Task: estimate the HSE06 result for a substitutional Au impurity at the Si site in 2H-silicon carbide (6.25% Au-doped).
Answer: theoretical largest spacing between adjacent energy levels near the Fermi level 1.513 eV, theoretical occupied-unoccupied gap 0.827 eV, net spin magnetisation per cell 3 μ_B and largest atomic spin magnetic moment 0.587 μ_B
In experiments on undoped SiC (2H, P63mc), the band gap is 3.3 eV (indirect).

Q: What does vdW-DF-cx give for Ti substituting for Zr (17-fold site) in Zr5CSb3 in P63/mcm (1 in 20)?
A: The electronic DOS in a window of about ±0.4 eV centered on the Fermi energy is 0.558 states/eV per atom.

Q: What does r²SCAN give for a substitutional Rh impurity at the Ge site (4-fold site) in γ-germanium(IV) nitride (on 1 of 12 sublattice sites) (remark: doubtful: the moment doesn't fit the electron count, so bands are partly filled on this k-mesh)?
A: The theoretical occupied-unoccupied gap is 0.000 eV.

Task: estimate the BEEF-vdW result for a substitutional Al impurity at the Mn site in MnFrCl$_3$ in P6$_3$/mmc (on 1 of 6 sublattice sites).
Answer: net spin magnetisation per cell 24 μ_B and largest atomic spin magnetic moment 4.349 μ_B

Task: estimate the PBEsol result for Ga$_3$Al$_2$InPAs$_5$ in Cm.
Answer: theoretical band gap 0.6 eV

Q: What does HSE06+D3(BJ) give for a neutral Te vacancy (6-fold site) in Bi$_2$Sb$_2$Se$_3$Te$_3$ in C2/m (30-atom cell, chemical potentials of the pure elements) (remark: doubtful: it includes the strain energy of another functional's geometry)?
A: The formation energy is 2.6 eV.

Task: estimate the r²SCAN result for a slab model of the (11$\bar{2}$0) surface of Zn$_2$MgP$_2$ (thickness ≈ 8 Å, indices referred to the ordered cell, Be substituted for the outermost Zn).
Answer: theoretical band gap 1.7 eV

Task: estimate the PBEsol result for Co$_8$Fe in I4/mmm.
Answer: heat of formation 0.0 eV/atom

Q: What does PET-MAD-S 1.6 (machine-learned potential) give for Lu2MoO6 in I-42m (remark: without LO-TO splitting)?
A: The highest-frequency Γ mode without LO–TO splitting is 943 cm^-1.

Task: estimate the HSE06 result for Bi substituting for Zn in wurtzite ZnS in P63mc (1 in 18).
Answer: theoretical largest spacing between adjacent energy levels near the Fermi level 2.157 eV, theoretical occupied-unoccupied gap 0.000 eV, net spin magnetisation per cell 1 μ_B and largest atomic spin magnetic moment 0.264 μ_B
In the lab, undoped ZnS (2H, P63mc) shows a band gap of 3.91 eV (2 K, gap at Gamma).

Q: What does LDA give for neutral Si on the Mn site in AlMnSi in Pnma (24-site supercell) (remark: doubtful: the moment doesn't fit the electron count, so bands are partly filled on this k-mesh)?
A: The net spin magnetisation per cell is 1.879 μ_B and the largest atomic spin magnetic moment is 0.579 μ_B.

Q: What does vdW-DF-C09 give for a substitutional Si impurity at the Ga site in full-Heusler Ga$_2$IrLi (on 1 of 16 sublattice sites)?
A: The electronic DOS in a window of about ±0.4 eV centered on the Fermi energy is 0.402 states/eV per atom.

Task: estimate the r²SCAN result for a substitutional Ag impurity at the Au site in NiAs-type SnAu (6.25% Ag-doped).
Answer: lattice constant a 4.359 angstrom, lattice constant c 5.593 angstrom, mean dopant-site bond length (CN = 8) 2.869 angstrom and volume change per atom 0.022 %

Q: What does PBEsol give for cubic strontium manganite?
A: The atomic volume is 11 Å^3/atom.
Experimentally, SrMnO3 (P63/mmc) has a volume of 11.64 Å³/atom (diffraction).

Task: estimate the PET-MAD-S 1.6 (machine-learned potential) result for ZnTi$_2$Zr$_3$ in P4/mmm.
Answer: atomic volume 20 Å^3/atom

Task: estimate the r²SCAN result for Ag$_4$Zn$_4$Pt in Cm.
Answer: average distance from Zn to its 12 nearest neighbors 2.844 angstrom and average distance from Ag to its 12 nearest neighbors 2.845 angstrom